{"compound": "Cs4H4TeS3", "space_group": "Cm", "method": "DD-PBE0", "computed smallest direct gap [eV]": 3.235}
{"compound": "K2ZrWO6", "space_group": "Fm-3m", "method": "r²SCAN50", "computed smallest direct gap [eV]": 6.522}
{"compound": "K2CsBr3", "space_group": "Immm", "method": "rev-vdW-DF2", "computed smallest direct gap [eV]": 4.079}
{"compound": "Cd2InTlF4Cl2", "space_group": "I4mm", "system": "P = 2 GPa", "method": "DD-r²SCANH", "computed smallest direct gap [eV]": 4.356}
{"compound": "ScInAl2N4", "space_group": "C2/m", "method": "HSE03", "computed smallest direct gap [eV]": 3.040}
{"compound": "rhombohedral perovskite NbKO3", "system": "uniaxially strained by +1% along [1-100]", "method": "HSE06 hybrid DFT", "remark": "doubtful: the cells may differ in a second way, such as a distortion that only some of them made, so their differences needn't come from the stated change", "computed smallest direct gap [eV]": 4.512}
{"compound": "MgSeO4", "space_group": "I-4", "method": "DFT (PBEsol)", "computed smallest direct gap [eV]": 4.195}
{"compound": "CaLa2TiO6", "space_group": "C2/m", "method": "B3PW91", "computed smallest direct gap [eV]": 5.223}
{"compound": "BeLiP", "space_group": "P4/nmm", "system": "uniaxially strained by -0.75% along [001]", "method": "HSE06@PBE", "computed smallest direct gap [eV]": 2.312}
{"compound": "InAl3Sb2P2", "space_group": "P3m1", "system": "+1.5% uniaxial strain along [1-100], other dimensions held", "method": "HSE06 hybrid DFT", "computed smallest direct gap [eV]": 0.707, "energy relative to the unstrained cell [meV/atom]": 2.078, "uniaxial stress, positive in tension [GPa]": 1.691}
{"compound": "thortveitite-type Sc2Ge2O7", "space_group": "C2/m", "method": "WC", "computed smallest direct gap [eV]": 4.513}
{"compound": "B4P2AsSb", "space_group": "Amm2", "system": "P = 2.5 GPa", "method": "r2SCAN meta-GGA", "computed smallest direct gap [eV]": 0.905}
{"compound": "Mg3BAsO3", "space_group": "P63/mmc", "method": "r²SCAN50", "computed smallest direct gap [eV]": 3.624}
{"compound": "PbCs2Cl2At2", "space_group": "I4/mmm", "system": "P = 1.5 GPa", "method": "HSE12s", "computed smallest direct gap [eV]": 2.832}
{"compound": "wurtzite AlAs", "system": "uniaxially strained by +1.2% along [0001]", "measured": "unstrained AlAs (F-43m): smallest direct gap 3.02 eV (300 K)", "method": "RS-DDH", "computed smallest direct gap [eV]": 2.511}
{"compound": "chalcopyrite InAgTe2", "system": "P = 2 GPa", "measured": "InAgTe2 (I-42d) at ambient pressure: smallest direct gap 1.12 eV (300 K, absorption)", "method": "DFT-LDA", "remark": "doubtful: the gap is so narrow that the bands may be crossed or inverted", "computed smallest direct gap [eV]": 0.041}
{"compound": "LuBaO2Cl", "space_group": "P4mm", "system": "cell parameters taken from BaLaO2Cl", "method": "DD-r²SCANH", "computed smallest direct gap [eV]": 6.118}
{"compound": "AlPSiS", "space_group": "P3m1", "method": "TASK", "computed smallest direct gap [eV]": 2.832}
{"compound": "AuSr2O2Br", "space_group": "R-3m", "method": "r²SCAN+D3(BJ)-ATM", "computed smallest direct gap [eV]": 2.917}
{"compound": "orthorhombic YLaO3", "space_group": "Pnma", "system": "(001) biaxial strain, ε = -2.4%", "method": "DFT (PBEsol)", "computed smallest direct gap [eV]": 4.362}
{"compound": "Be4KAs3", "space_group": "P4/mmm", "method": "r2SCAN meta-GGA", "computed smallest direct gap [eV]": 1.253}
{"compound": "GeC2O4", "space_group": "C2/c", "method": "rev-vdW-DF2", "computed smallest direct gap [eV]": 2.626}
{"compound": "zinc-blende BP", "space_group": "F-43m", "system": "-3.6% uniaxial strain along [001]", "measured": "BP (F-43m): smallest direct gap 4.25 eV (film, photo- and electroreflectance)", "method": "r²SCANh", "computed smallest direct gap [eV]": 3.818, "energy relative to the unstrained cell [meV/atom]": 16.49, "uniaxial stress, positive in tension [GPa]": -12.37}
{"compound": "SiO2", "space_group": "C2", "system": "-2.4% biaxial strain in the (010) plane, other dimensions held", "measured": "unstrained SiO2 (P42/mnm): optical gap 8.75 eV (single crystal, 290 K, optical absorption threshold)", "method": "evGW0@r²SCAN", "computed smallest direct gap [eV]": 9.311}
{"compound": "BaZnOS", "space_group": "P63mc", "method": "HSE06 hybrid DFT", "computed smallest direct gap [eV]": 3.597}
{"compound": "Zn2SnK2Te4", "space_group": "C2/m", "method": "HSE06 hybrid DFT", "computed smallest direct gap [eV]": 1.386}
{"compound": "Al2CO", "space_group": "I-42d", "method": "DFT-LDA", "computed smallest direct gap [eV]": 2.197}
{"compound": "Pb4MgS5", "space_group": "R-3m", "system": "at 0.5 GPa", "method": "r2SCAN meta-GGA", "computed smallest direct gap [eV]": 0.906}
{"compound": "MgBr2", "space_group": "P63mc", "measured": "MgBr2 (P-3m1): band gap 8.2 eV", "method": "HSE06+D3(BJ)", "computed smallest direct gap [eV]": 5.687}
{"compound": "SnPb5S6", "space_group": "P-3m1", "method": "DD-r²SCANH", "computed smallest direct gap [eV]": 0.681}
{"compound": "PbCd4S5", "space_group": "R3m", "method": "TASK", "computed smallest direct gap [eV]": 2.723}
{"compound": "Zn4SSe3", "space_group": "P-4m2", "method": "LAK", "computed smallest direct gap [eV]": 2.490}